Computed values

crystal	symmetry	case	experiment	functional	result
HgZnSn2P4	I-42m	temperature: 300	-	Boltzmann equation in PET-MAD, on a structure that the potential relaxed and DFT didn't	mean lattice thermal conductivity at 300 K by the Boltzmann equation in a learned potential 9.64 W/(m K); lattice thermal conductivity in its best direction at 300 K by the Boltzmann equation in a learned potential 10.63 W/(m K); lattice thermal conductivity in its worst direction at 300 K by the Boltzmann equation in a learned potential 7.65 W/(m K); ratio of the best direction's lattice thermal conductivity to the worst's at 300 K by the Boltzmann equation in a learned potential 1.39; mean lattice thermal conductivity with one isotope of each element at 300 K by the Boltzmann equation in a learned potential 10.30 W/(m K); mean width of the phonons, as a share of their frequency, at 300 K by the Boltzmann equation in a learned potential 0.63 %
LaBr3	R-3	spin polarisation off	LaBr3 (P63/m): volume = 30.98 Å³/atom (diffraction)	r2SCAN	volume 43.4 Å³/atom